Simulation summary

Within optB88-vdW, boron antimonide [P42/mnm, tetragonal] (remark: without LO-TO splitting) is found to have a highest Γ-point phonon frequency of 631 cm^-1.

Within PET-OMAD-S (machine-learned potential), Tl2MgSiS4 [I-42m, tetragonal] (same cell size and shape as K2MgSiS4) (remark: without LO-TO splitting) is found to have a highest Γ-point phonon frequency of 496 cm^-1.

Hg2Mg4S3Se3 [P3m1, trigonal] was studied in SOGGA (remark: without LO-TO splitting), where its highest Γ-point phonon frequency equals 378 cm^-1.

rubidium tellurite [P321, trigonal] (+1.5% (0001) biaxial strain) was studied in HSE06 (remark: without LO-TO splitting), where its highest Γ-point phonon frequency equals 784 cm^-1.

IrCuZnAl [I-4m2] was studied in optPBE-vdW (remark: without LO-TO splitting), where its highest Γ-point phonon frequency equals 279 cm^-1.

CaAgCuSi2 (calcium silver copper silicide) [I-4m2, tetragonal] (under 4.5 GPa pressure) was studied in HSE06 (remark: without LO-TO splitting), where its highest Γ-point phonon frequency equals 475 cm^-1.

Within r2SCAN, Sr2Zn4InGaGe2 [Amm2, orthorhombic] (same cell size and shape as Sr2Zn4AlGaGe2) (remark: without LO-TO splitting) is found to have a highest Γ-point phonon frequency of 244 cm^-1.

PdNi2InSb (palladium nickel indium antimonide) [P3m1, trigonal] was studied in HSE06 (remark: without LO-TO splitting), where its highest Γ-point phonon frequency equals 272 cm^-1.

Within EAM (force field), Pt3Au2 [R-3m] (remark: without LO-TO splitting) is found to have a highest Γ-point phonon frequency of 151 cm^-1.

Hf2TiSe3Te3 [P3m1] was studied in HSE06+D3(BJ) (remark: without LO-TO splitting), where its highest Γ-point phonon frequency equals 299 cm^-1.

Within HSE06, intermetallic TiRh4Al3 [I4/mmm, tetragonal] (remark: without LO-TO splitting) is found to have a highest Γ-point phonon frequency of 376 cm^-1.

ZrTeSe2S2 [P-1] was studied in rVV10 (remark: without LO-TO splitting), where its highest Γ-point phonon frequency equals 277 cm^-1.

intermetallic Zr3Sc3Ru2Pd4 [I4/mmm, tetragonal] (-0.8% (110) biaxial strain) was studied in r2SCAN (remark: without LO-TO splitting), where its highest Γ-point phonon frequency equals 267 cm^-1.

Within PBEsol, Y2WN4 (yttrium tungsten nitride) [Fddd, orthorhombic] (same cell size and shape as La2WN4) (remark: without LO-TO splitting) is found to have a highest Γ-point phonon frequency of 860 cm^-1.

Within r2SCAN, InVSe2 (indium vanadium selenide) [P-6m2, hexagonal] (remark: without LO-TO splitting) is found to have a highest Γ-point phonon frequency of 378 cm^-1.

Within PET-OMat-S (machine-learned potential), WC-type molybdenum phosphide (remark: without LO-TO splitting) is found to have a highest Γ-point phonon frequency of 403 cm^-1. Measurements on it find a highest zone-centre phonon of 409 cm⁻¹ (single crystal, Raman at room temperature).

HfTi2Te6 [P-31m] (-3% biaxial strain in the (0001) plane) was studied in r2SCAN+D3(BJ) (remark: without LO-TO splitting), where its highest Γ-point phonon frequency equals 259 cm^-1.

α-antimony telluride was studied in BEEF-vdW (remark: without LO-TO splitting), where its highest Γ-point phonon frequency equals 161 cm^-1. Experiment gives it a highest zone-centre phonon of 165 cm⁻¹ (rhombohedral, Raman spectroscopy).

NbZrTa2Si2 (niobium zirconium tantalum silicide) [Fmm2, orthorhombic] was studied in PBEsol (remark: without LO-TO splitting), where its highest Γ-point phonon frequency equals 418 cm^-1.

ZrAuRh [I4mm] was studied in PBEsol (remark: without LO-TO splitting), where its highest Γ-point phonon frequency equals 187 cm^-1.

Ti3Ge (titanium germanide) [Pm-3n, cubic] was studied in PBEsol (remark: without LO-TO splitting), where its highest Γ-point phonon frequency equals 331 cm^-1.

AuCuSc2O4 (gold copper scandium oxide) [P-6m2, hexagonal] (under 4 GPa pressure) was studied in r2SCAN (remark: without LO-TO splitting), where its highest Γ-point phonon frequency equals 749 cm^-1.

intermetallic Ti3Co2Cu [P4/mmm, tetragonal] (+3% (001) biaxial strain) was studied in PBEsol (remark: without LO-TO splitting), where its highest Γ-point phonon frequency equals 288 cm^-1.

Within r2SCAN, intermetallic Nb5Ga [P2/m, monoclinic] (uniaxial [100] strain of +1.5%, laterally clamped) (remark: without LO-TO splitting) is found to have a highest Γ-point phonon frequency of 233 cm^-1.

HfTaNi4Si4 (hafnium tantalum nickel silicide) [Cmmm, orthorhombic] (under 15 GPa pressure) was studied in PET-OMAD-S (machine-learned potential) (remark: without LO-TO splitting), where its highest Γ-point phonon frequency equals 607 cm^-1.

intermetallic ScPtCo2 [P4/mmm, tetragonal] (under 10 GPa pressure) was studied in PBEsol (remark: doubtful: it relaxed to a cell whose proportions differ from the given one's by over 8%; without LO-TO splitting), where its highest Γ-point phonon frequency equals 310 cm^-1.

Within BLYP+D3, calcium oxide (+1% (110) biaxial strain) (remark: without LO-TO splitting) is found to have a highest Γ-point phonon frequency of 284 cm^-1. Experiment gives unstrained CaO (Fm-3m) a highest zone-centre phonon of 311 cm⁻¹.

HfSnSe [P4/nmm] was studied in PET-OMAD-S (machine-learned potential) (remark: without LO-TO splitting), where its highest Γ-point phonon frequency equals 230 cm^-1.

Cr2MoVN4 (chromium molybdenum vanadium nitride) [P3m1, trigonal] (+2.4% (0001) biaxial strain) was studied in PBEsol (remark: without LO-TO splitting), where its highest Γ-point phonon frequency equals 622 cm^-1.

Within HSE06, Ti4Al3 [P6/mmm] (+1.5% shear strain between [1-100] and [0001]) (remark: without LO-TO splitting) is found to have a highest Γ-point phonon frequency of 502 cm^-1.

Within r2SCAN, scandium polonide [P63/mmc, hexagonal] (remark: without LO-TO splitting) is found to have a highest Γ-point phonon frequency of 183 cm^-1.

Cd5OSe4 [I-4m2, tetragonal] was studied in PET-OMAD-S (machine-learned potential) (remark: without LO-TO splitting), where its highest Γ-point phonon frequency equals 336 cm^-1.